Computed values

According to LDA, ordered Hf<sub>0.5</sub>Ti<sub>0.5</sub>Se<sub>2</sub> [P-3m1] has a DOS near E<sub>F</sub> (about ±0.2 eV) of 0.220 states/eV per atom. At the PBEsol level, ordered SnZr<sub>0.5</sub>Ti<sub>0.5</sub>O<sub>3</sub> [Pmm2] ([010] axis strained uniaxially by +1.5%) shows a computed smallest direct gap of 1.503 eV. At the PBE level, Na<sub>6</sub>CTe [R-3m] (remark: doubtful: it includes the strain energy of another functional's geometry) shows a heat of formation of 0.20 eV atom⁻¹. At the PBE level, ordered Zr<sub>0.5</sub>Ti<sub>0.5</sub>V<sub>2</sub>Si<sub>6</sub> [P2] shows a computed band gap of 0.00 eV. At the PET-MAD-S 1.6+D3(BJ) (machine-learned potential) level, 8H-SiC ([1-100] axis strained uniaxially by -1.6%) shows a strain energy of 3.428 meV atom⁻¹ and a uniaxial stress (tension positive) of -6.852 GPa. According to PBE+D3(BJ), Li<sub>5</sub>PH<sub>2</sub> [P4/mmm] (remark: without LO-TO splitting) has an ω<sub>max</sub>(Γ) of 923 cm^-1. At the PBEsol level, RbKS<sub>3</sub> [Cmc2<sub>1</sub>] ([001] axis strained uniaxially by -1.5%) shows a total (electronic + ionic) dielectric constant of 7.3. According to PBEsol, TiNbRu<sub>4</sub>IrAl<sub>3</sub> [Amm2] (under biaxial strain of -0.75% in the (100) plane) has a mean atomic volume of 13.9 A^3/atom. According to PBE, SnGe9 [Imm2] (-2% biaxial strain in the (100) plane) has a mean atomic volume of 24.4 A^3/atom. At the LDA level, MoSSe [P-3m1] shows a mean atomic volume of 18.2 A^3/atom. According to PBEsol, Zr<sub>5</sub>CP<sub>4</sub> [R-3m] (6 GPa) has a DOS near E<sub>F</sub> (about ±0.2 eV) of 0.374 states/eV per atom. According to PBE, AuNiSeTe [R3m] (at 12 GPa) (remark: doubtful: the average over energy may be far from the value at the Fermi level itself, and can even change the other way) has a DOS near E<sub>F</sub> (about ±0.2 eV) of 0.534 states/eV per atom. At the PBEsol level, Zr2Ti2NbN5 [Immm] shows a longest Ti bond length in the first coordination shell of 2.204 Å. At the PET-MAD-S 1.6 (machine-learned potential) level, ordered AlP<sub>0.25</sub>As<sub>0.375</sub>Sb<sub>0.375</sub> [P3m1] ([0001] axis strained uniaxially by -1.2%) shows a strain energy of 1.429 meV atom⁻¹ and a uniaxial stress (tension positive) of -1.528 GPa. At the PBE+D3(BJ) level, MoReSn<sub>2</sub>S<sub>8</sub> [P3m1] shows a mean atomic volume of 19.6 A^3/atom. According to LDA, face-centered cubic W has a volumetric mass density of 19.36 g cm⁻³, an avg. NN distance r<sub>NN</sub> of 2.815 Å, a lattice parameter a of 3.981 Å and an average W-site bond length (12 nearest neighbors) of 2.815 Å. Experimentally, W (bcc, Im-3m) has a density of 19.25 g/cm³ (293 K, X-ray diffraction). Experimentally, W (cubic close packed, Fm-3m) has a = 4.17 Å (film, evaporated on to cold surface). According to WC, Cu<sub>2</sub>Sc<sub>3</sub>GaO<sub>8</sub> [R-3m] has a maximum site-projected spin moment of 0.545 μ_B. According to PBE, PbTiN<sub>2</sub> [R-3m] (2 GPa) has a computed band gap of 0.00 eV. According to PBEsol, YSe [Fm-3m] (in the YS lattice) has a DOS near E<sub>F</sub> (about ±0.2 eV) of 0.417 states/eV per atom and an avg. Fermi velocity v<sub>F</sub> of 9.742 10⁵ m/s. At the rVV10 level, PdSeS [Pca21] (-1.5% biaxial strain in the (001) plane) shows a mean atomic volume of 20.8 A^3/atom. At the PBE level, delafossite AgAlO<sub>2</sub> [R-3m] shows a mean atomic volume of 11.4 A^3/atom. Experiment gives AgAlO2 (P63/mmc) a volume of 11.09 Å³/atom (diffraction). According to r2SCAN, TeMoO<sub>6</sub> [P4mm] (remark: without LO-TO splitting) has an ω<sub>max</sub>(Γ) of 989 cm^-1. According to PBEsol+U, MnSe [R-3m] (+2% biaxial strain in the (0001) plane, other dimensions held) has a magnetic moment per atom of 0.00 μB/atom. At the PBE+D3(BJ) level, Sb<sub>2</sub>Te<sub>3</sub> [R-3m] shows a stiffness matrix element C44 of 37.19 GPa. At the SCAN level, α-NaOH (under biaxial strain of +1.5% in the (001) plane) shows a m<sub>h</sub>* (harmonic average over directions) of 1.482 m0. According to CHGNet 0.3.0 (machine-learned potential), BaNi<sub>2</sub>N<sub>2</sub>O<sub>8</sub> [R-3] has a mean atomic volume of 11.4 A^3/atom. At the PBE+D3(BJ) level, VPt<sub>2</sub>Se<sub>4</sub>Te<sub>2</sub> [P-3m1] shows a mean atomic volume of 21.6 A^3/atom. According to PET-OMAD-S (machine-learned potential), K<sub>2</sub>WO<sub>4</sub> [C2/m] (under biaxial strain of +1.6% in the (001) plane) (remark: without LO-TO splitting) has an ω<sub>max</sub>(Γ) of 912 cm^-1. Experimentally, unstrained K2WO4 (C2/m) has a highest zone-centre phonon of 927 cm⁻¹ (powder, Raman spectroscopy). According to PBE+D3(BJ), InVTe<sub>3</sub> [P3m1] (+2% biaxial strain parallel to (0001), zero out-of-plane strain) has a DOS near E<sub>F</sub> (about ±0.2 eV) of 0.645 states/eV per atom, an electron spin polarization in an energy window around E<sub>F</sub> of 94.43 %, a maximum site-projected spin moment of 1.983 μ_B, a strain energy of 5.715 meV atom⁻¹ and an avg. in-plane stress (+ = tension) of 1.616 GPa. According to PBEsol, A15 V<sub>3</sub>As [Pm-3n] (under biaxial strain of +1.5% in the (110) plane) has a minimum optical phonon frequency ω<sub>min</sub> at the Γ point (imaginary modes negative) of 146.1 cm^-1. At the rVV10 level, B<sub>2</sub>NSb [Amm2] shows a heat of formation of 0.57 eV atom⁻¹. According to r2SCAN, ordered Ga<sub>0.5</sub>Al<sub>1.5</sub>O<sub>3</sub> [R-3] has a computed band gap of 5.56 eV. In the lab, Ga0.5Al1.5O3 (alloy, R-3c) shows a band gap of 7.88 eV (film, XPS energy-loss onset).